Simulation summary

RPBE predicts that monoclinic InGa2Al2Sb5 [Cm, No. 8] ((010) plane strained biaxially by +0.8%) has a calculated energy gap of 0.2 eV. Stillinger-Weber (force field) predicts that trigonal Hg2SSe [P3m1, No. 156] has a V/N of 27 Å³ per atom. MS2 predicts that orthorhombic Ta2VNbO10 [Amm2, No. 38] (at 10 GPa) (remark: doubtful) has an average electron effective mass of 1.62 mₑ. DFT (PBEsol) gives CoPd [Cmmm] (+1% uniaxial strain along [001]) a density of states within about 0.2 eV of the Fermi energy of 0.994 states/eV per atom, a spin polarization P close to the Fermi level of -73.61 %, a maximum site-projected spin moment of 1.890 μB, a strain energy Es of 0.556 meV atom⁻¹ and a uniaxial stress σ (positive in tension) of 1.387 GPa. When unstrained CoPd (alloy, Fm-3m) is measured, the ordered moment is 2 μB (for Co, neutron diffuse scattering). DFT (PBEsol) predicts that cubic Cs2InScBr6 [Fm-3m, No. 225] has a ν_VRH of 0.365. SevenNet-0 (machine-learned potential) predicts that rhombohedral YZnGaO4 [R3m, No. 160] has a lowest zone-center optical phonon frequency (negative if imaginary) of 94.76 cm⁻¹. MACE-MPA-0+D3(BJ) (machine-learned potential) predicts that hexagonal MoSSe [P-6m2, No. 187] ((0001) plane strained biaxially by +2%) has a strain energy Es of 12.49 meV atom⁻¹ and an average in-plane stress (tensile positive) of 5.022 GPa. DFT (PBE) predicts that hexagonal NbPb2 [P6222, No. 180] has a stiffness matrix element C33 of 202.8 GPa, a stiffness matrix element C44 of 37.41 GPa, a ν_VRH of 0.277, an aggregate compressional wave velocity VP of 3.474 km s⁻¹, a speed of sound (shear waves, polycrystal) of 1.929 km s⁻¹ and a Debye temperature from elastic constants of 222.7 K. MACE-MPA-0 (machine-learned potential) predicts that orthorhombic CdHgPCl [Pmm2, No. 25] (remark: without LO-TO splitting) has a highest-frequency Γ mode without LO–TO splitting of 365 cm⁻¹. DFT (PBEsol) predicts that orthorhombic Ga2PAs [Pmn21, No. 31] ((001) plane strained biaxially by +2%) has a largest As–ligand distance in the first coordination shell of 2.467 angstrom and a lattice strain perpendicular to the (001) planes of -1.845 %. DFT (LDA) predicts that orthorhombic PbBr2 [Cmce, No. 64] ((001) plane strained biaxially by +1%) has a strain energy Es of 0.660 meV atom⁻¹ and an average in-plane stress (tensile positive) of 0.317 GPa. MACE-MPA-0 (machine-learned potential) predicts that rhombohedral Hf3Ti2N5 [R-3m, No. 166] (ε_[11-20] = +1%, uniaxial) has a strain energy Es of 1.123 meV atom⁻¹ and a uniaxial stress σ (positive in tension) of 3.305 GPa. DFT (PBEsol) gives orthorhombic TiWO5 [Amm2, No. 38] a largest W–ligand distance in the first coordination shell of 2.002 angstrom. PET-OMAD-S (machine-learned potential) gives hexagonal KAg4In6 [P-6m2, No. 187] a lowest zone-center optical phonon frequency (negative if imaginary) of 42.99 cm⁻¹. DFT (r2SCAN) gives a sheet of TiPt2S2Se4 (+1% uniaxial strain along a shortest lattice vector) a mh* (harmonic average over directions) of 0.371 mₑ, a strain energy Es of 0.838 meV atom⁻¹ and a uniaxial stress (tension positive) of 0.790 N/m. HSE06@PBE gives GeSiO4 [I-4] (+0.75% biaxial strain in the (001) plane) a calculated energy gap of 6.5 eV. PBE0 predicts that tetragonal K5Sr2Bi3 [I4/mmm, No. 139] has a calculated lowest direct band-gap energy E_dir of 1.025 eV. vdW-DF2 predicts that hexagonal BaAlSn [P-6m2, No. 187] has a density of states within about 0.2 eV of the Fermi energy of 0.566 states/eV per atom and an average Fermi velocity of 5.142 10⁵ m/s. DFT (PBEsol) gives monoclinic HfSn2GeO8 [Pm, No. 6] a calculated density of 6.537 g cm⁻³, a nearest-neighbor distance averaged over all atoms of 1.984 angstrom, an a of 3.913 angstrom, a unit-cell edge length b of 3.914 angstrom, a cell parameter along the c axis of 10.23 angstrom and a conventional-cell β of 90.11 °. rSCAN predicts that double perovskite Sr2MgWO6 [I4/m, No. 87] has a calculated lowest direct band-gap energy E_dir of 3.518 eV. Experimentally, it has an optical gap of 3.6 eV (onset of absorption, approximate). DFT (PBE) predicts that defect chalcopyrite CdGa2Se4 [I-4] (+1.5% biaxial strain in the (110) plane) has a calculated energy gap of 1.2 eV. Experimentally, unstrained CdGa2Se4 (defect chalcopyrite, I-4) has a band gap of 2.43 eV (298 K). DFT (PBEsol) gives hexagonal SrPtSb [P-6m2, No. 187] (keeping the BaPtSb lattice) a nearest-neighbor distance averaged over all atoms of 2.935 angstrom and an average Sr-site bond length (12 nearest neighbors) of 3.567 angstrom. SevenNet-0 (machine-learned potential) predicts that rhombohedral Ni3TeO6 [R3, No. 146] (under biaxial strain of +2% in the (0001) plane, other dimensions fixed) has a strain energy Es of 8.337 meV atom⁻¹ and an average in-plane stress (tensile positive) of 6.038 GPa. DFT (PBE) predicts that trigonal La2YScO6 [P3m1, No. 156] has an εs of 70. DFT (PBE) predicts that tetragonal SrTiO3 [P4mm, No. 99] has a lowest zone-center optical phonon frequency (negative if imaginary) of -68.95 cm⁻¹, an average high-frequency dielectric constant of 6.000 and a direction-averaged n(0) of 2.450. When SrTiO3 (cubic, Pm-3m) is measured, the refractive index is 2.41 (298 K). When SrTiO3 (perovskite, Pm-3m) is measured, the electronic permittivity is 5.2. MACE-MPA-0 (machine-learned potential) gives PbMgFeH6 [F-43m] a V/N of 9 Å³ per atom. DFT (r2SCAN) gives rhombohedral Na4Rh2HgSi [R3m, No. 160] (remark: doubtful: it includes the strain energy of another functional's geometry) a ΔHf of 0.0 eV atom⁻¹. DFT (PBEsol) gives SrPbTi2O6 [Amm2] (-3% biaxial strain in the (001) plane, other dimensions held) (remark: doubtful) an average electron effective mass of 0.66 mₑ. DFT (PBEsol) gives rhombohedral MgAl2SnO6 [R32, No. 155] a calculated energy gap of 1.6 eV. DFT (PBEsol) gives Co4N [Pm-3m] (spins ferromagnetic) a net spin moment of 1.3 μB per atom. MACE-MPA-0 (machine-learned potential) gives cubic Ni2AuSb [Fm-3m, No. 225] a lowest zone-center optical phonon frequency (negative if imaginary) of 103.7 cm⁻¹. DFT (PBE) predicts that trigonal Sn3C [P3m1, No. 156] has a calculated density of 6.285 g cm⁻³, a nearest-neighbor distance averaged over all atoms of 2.377 angstrom, an a of 3.473 angstrom, a cell parameter along the c axis of 9.312 angstrom and an average C-site bond length (4 nearest neighbors) of 2.171 angstrom.